Simulation summary

monoclinic Cr4 Hf1 O15 Sn5 in Cm
functional: PBE+U
calculated k-mesh bandgap (can be wider than the actual bandgap, values under 0.1 eV given as 0): 0.00 eV

tetragonal C2 Cd1 Ga1 Mn6 in P4/mmm
functional: DFT (PBE)
volume per atom: 12 Å^3/atom

rhombohedral ordered Sc<sub>0.5</sub>In<sub>0.5</sub>N in R-3m, +0.5% biaxial strain in the (0001) plane
functional: DFT (PBE)
static dielectric constant κ: 50

orthorhombic O6 Sc2 Sr1 Ti1 in Imm2, on the lattice of BaSc2TiO6
functional: DFT (PBEsol)
lowest Γ-point phonon frequency excluding acoustic modes (imaginary reported as negative): 111.9 cm-1
average high-frequency dielectric constant: 4.842
long-wavelength index of refraction (isotropic average): 2.200

ReSSe, sheet
functional: MACE-MPA-0 (machine-learned potential)
remark: without LO-TO splitting
ω<sub>max</sub>(Γ): 375 cm-1

WMoTe4 in P-6m2
functional: r2SCAN+rVV10
enthalpy of formation: -0.2 eV/atom

rhombohedral magnesium germanium nitride in R3m, -0.75% biaxial strain in the (0001) plane
functional: DFT (r2SCAN)
remark: without LO-TO splitting
ω<sub>max</sub>(Γ): 844 cm-1

α-elemental tin
functional: DFT (PBEsol)
density of states within about 0.2 eV of the Fermi energy: 0.067 states/eV per atom

trigonal ordered Sn<sub>0.2</sub>Si<sub>0.8</sub>C in P3m1, +1.6% biaxial strain in the (0001) plane
functional: PET-OMAD-S (machine-learned potential)
remark: without LO-TO splitting
ω<sub>max</sub>(Γ): 883 cm-1

YAlO3 in Pnma
functional: DFT (PBE)
volume per atom: 10 Å^3/atom
experimental value: YAlO3 (P63/mmc): volume 12.34 Å³/atom (diffraction)

Zn3GeSe4, sheet
functional: DFT (PBE)
remark: doubtful
work function φ: 4.9 eV

trigonal S1 Se1 W1 in P-3m1, +1.2% biaxial strain in the (0001) plane
functional: GW (G0W0@PBE)
remark: doubtful
calculated minimum direct energy gap: 2.748 eV
experimental value: S1 Se1 W1 (alloy, P63/mmc): optical gap 1.77 eV (1 layer, micro-photoluminescence peak)

rhombohedral Hf1 N8 Si5 in R-3m, on the lattice of GeSi5N8
functional: GFN1-xTB (tight binding)
remark: doubtful
m<sub>e</sub>*: 2.91 m_0

Ba2ZrTiO6 in Fm-3m, started as R3m
functional: revPBE
remark: doubtful: it includes the strain energy of another functional's geometry
enthalpy of formation: -3.0 eV/atom

monoclinic ordered NiSi<sub>0.75</sub>Ge<sub>0.25</sub> in Pm, +3% uniaxial strain along [100]
functional: GFN1-xTB (tight binding)
remark: doubtful: it relaxed to a cell whose proportions differ from the given one's by over 8%
volume per atom: 14 Å^3/atom

cubic Mn1 W3 in Pm-3n
functional: MACE-MPA-0 (machine-learned potential)
volume per atom: 15 Å^3/atom

monoclinic Co3 Fe1 Mn1 Pd3 in P2/m
functional: DFT (PBEsol)
density of states within about 0.2 eV of the Fermi energy: 0.958 states/eV per atom
degree of spin polarisation around E<sub>F</sub>: -48.50 %
largest single-site spin moment (m<sub>max</sub>): 3.254 Bohr magnetons

monoclinic ordered PtSi<sub>0.75</sub>Ge<sub>0.25</sub> in Pm, +3% biaxial strain in the (001) plane
functional: DFT (r2SCAN)
density of states within about 0.2 eV of the Fermi energy: 0.246 states/eV per atom
strain energy E<sub>s</sub>: 20.83 meV atom⁻¹
mean in-plane stress (negative in compression): 6.771 GPa

monoclinic Co1 Fe1 Ni1 in P2/m, +1.6% uniaxial strain along [001], other dimensions held
functional: EAM (force field)
strain energy E<sub>s</sub>: 2.517 meV atom⁻¹
uniaxial stress σ (positive in tension): 4.348 GPa

rhombohedral Al1 Ga2 In1 O6 in R3
functional: DFT (PBE)
enthalpy of formation: -2.0 eV/atom

alpha-sodium aluminum dioxide
functional: DFT-LDA
calculated E<sub>gap</sub>: 5.2 eV

monoclinic Nb1 O8 Ta1 W2 in Pm
functional: DFT (PBEsol)
enthalpy of formation: -2.3 eV/atom

orthorhombic Ge2 Pb1 Si1 in Pmm2
functional: MACE-MPA-0 (machine-learned potential)
volume per atom: 27 Å^3/atom

tetragonal Ag2 Cu2 F1 P1 in P4mm, at 5 GPa
functional: AM05
density of states within about 0.2 eV of the Fermi energy: 0.211 states/eV per atom